First-principles data

When monoclinic BaBi$_2$O$_4$ [C2/m, No. 12] (+1.2% isotropic strain within the (100) plane) is calculated with r²SCAN+D3(BJ), the lattice parameter along the a axis is 19.54 Å, the cell parameter along the b axis is 4.482 Å, the unit-cell edge length c is 6.225 Å, the mass density is 7.551 g/cm3, the mean nearest-neighbour (NN) spacing is 2.145 Å and the shortest center-to-vertex distance in the Ba coordination polyhedron is 2.647 Å.
When TiSe2Br2 [C2/m] is calculated with PET-OMAD-S+D3(BJ) (machine-learned potential), the frequency of the lowest Γ-point optical mode (negative values denote imaginary frequencies) is 59.00 1/cm.
When tetragonal HfGa$_2$Al [I4/mmm, No. 139] is calculated with PET-OMat-S (machine-learned potential), the enthalpy of formation is -0.34 eV atom⁻¹.
In experiments on unstrained NiMoO4 (P2/c), the highest zone-centre phonon is 852 cm⁻¹ (polycrystal, 295 K, Raman spectroscopy). When wolframite-type NiMoO$_4$ [P2/c, No. 13] (uniaxial strain ε = +1.2% along [100]) is calculated with DFT-HSE06 (remark: not the ground state; without LO-TO splitting), the top zone-centre optical mode is 894 1/cm.